Calculations on Sn5SeTe4 in R-3m (+0.5% biaxial strain in the (0001) plane) with MACE-MPA-0 (machine-learned potential) yield an E(ε) − E(0) of 0.248 meV per atom and an average in-plane stress (σ_xx + σ_yy)/2 (tensile > 0) of 0.252 GPa. Calculations on SiGe in P63/mmc (at 4.5 GPa) with DFT-PBE yield a lattice parameter a of 3.696 Å, a lattice constant c of 5.849 Å, a calculated density of 4.835 g cm⁻³, an average nearest-neighbor distance of 2.587 Å and a ⟨d_NN⟩ (Si site, 6-fold coordination) of 2.587 Å. Calculations on tetragonal CaYAsS in P4/mmm with DFT-PBEsol yield an average volume per atom of 23.1 Å³ per atom. Calculations on a sheet of Pt2STe (-0.5% uniaxial strain along a shortest lattice vector) with DFT-PBEsol yield a density of electronic states g(E) within roughly 0.2 eV on either side of the Fermi level of 0.555 states/eV per atom, an E(ε) − E(0) of 0.118 meV per atom and a 2D uniaxial stress σ (positive in tension) of -0.221 N/m. Calculations on rhombohedral bismuth ferrite (BiFeO₃) in R3m with DFT-r2SCAN yield a conduction-band effective mass of 1.78 mₑ. With MACE-MPA-0 (machine-learned potential), we obtain for monoclinic Ta₂RuCN₂ in Cm a softest optical mode frequency at q = 0 (negative if unstable) of 75.66 cm^-1. With vdW-DF-cx, we obtain for monoclinic GaAl₂N₂P in P2₁ (on the lattice of GaAl2N2As) a conduction-band effective mass of 0.21 mₑ. Calculations on orthorhombic PbSiGe₂ in Ima2 (Ima2 order) with PET-OMAD-S (machine-learned potential) yield a ΔE_f of 0.22 eV/atom. Calculations on trigonal Nb₂W₂Se₅Te₃ in P3m1 (-0.5% biaxial strain in the (0001) plane) with rev-vdW-DF2 yield a calculated band gap of 0.00 eV. With r2SCAN+D3(BJ), we obtain for trigonal tellurium in P3₁21 (remark: without LO-TO splitting) a maximum zone-center phonon frequency (no LO-TO splitting) of 137 cm^-1. Measurements on Te (P3121) find a highest zone-centre phonon of 140 cm⁻¹ (trigonal, 300 K, Raman scattering). Calculations on orthorhombic IrPt₂NiAl₄ in Pmm2 with DFT-r2SCAN yield a density of electronic states g(E) within roughly 0.2 eV on either side of the Fermi level of 0.312 states/eV per atom. With DFT-r2SCAN, we obtain for ScAlN2 in P3m1 an average volume per atom of 12.3 Å³ per atom. With DFT-PBE, we obtain for rhombohedral Sn₃Si₂Ge₅ in R3m (+0.8% uniaxial strain along [0001]) an average lateral strain of -0.144 %. With MACE-MPA-0 (machine-learned potential), we obtain for HgZrO2Se in P4/mmm a compression modulus of 90 GPa. Calculations on LaPt in Cmcm (on the lattice of ZrPt) with DFT-PBEsol yield a density of electronic states g(E) within roughly 0.2 eV on either side of the Fermi level of 0.573 states/eV per atom, a Fermi velocity averaged over the Fermi surface of 6.225 10⁵ m/s, a direction-averaged Drude plasma frequency of 6.204 eV and a direction-averaged ρλ of 9.142 10⁻¹⁶ Ω m². Calculations on tetragonal YB₂C₂ in P4/mbm with DFT-PBE yield a density of electronic states g(E) within roughly 0.2 eV on either side of the Fermi level of 0.184 states/eV per atom. With DFT-PBEsol, we obtain for monoclinic Ti₂SiGe in C2/m (-1% biaxial strain in the (001) plane) (remark: doubtful) a Fermi velocity averaged over the Fermi surface of 3.718 10⁵ m/s. Calculations on rhombohedral GaAl₃O₆ in R3 (-2% uniaxial strain along [0001]) with AM05 (remark: doubtful: it includes the strain energy of another functional's geometry) yield an E(ε) − E(0) of 0.004 meV per atom. Calculations on monoclinic Sc₃Al₂GaN₆ in C2/m with DFT-PBEsol (remark: without LO-TO splitting) yield a maximum zone-center phonon frequency (no LO-TO splitting) of 669 cm^-1. With PBE0@PBE, we obtain for orthorhombic K₃TaNb₂O₉ in Amm2 (+4.5% biaxial strain in the (100) plane) a calculated lowest direct bandgap of 5.655 eV. Calculations on monoclinic Si₂CO₆ in C2 (at 8 GPa) with SevenNet-l3i5 (machine-learned potential) yield an average volume per atom of 9.8 Å³ per atom. With DFT (LDA), we obtain for trigonal PbGe₃ in P3m1 a density of electronic states g(E) within roughly 0.2 eV on either side of the Fermi level of 0.173 states/eV per atom, a G_VRH of 34.02 GPa, an E_Hill of 85.13 GPa, a C11 of 103.7 GPa, a C12 of 37.25 GPa and a C13 of 27.75 GPa. With DFT-PBE, we obtain for monoclinic AuCuSn₂ in C2/m (-2% uniaxial strain along [001]) (remark: doubtful) an E(ε) − E(0) of 3.536 meV per atom. Calculations on trigonal TaNbVN₃ in P3m1 (+3.6% biaxial strain in the (0001) plane) with SevenNet-0 (machine-learned potential) yield an average volume per atom of 11.1 Å³ per atom.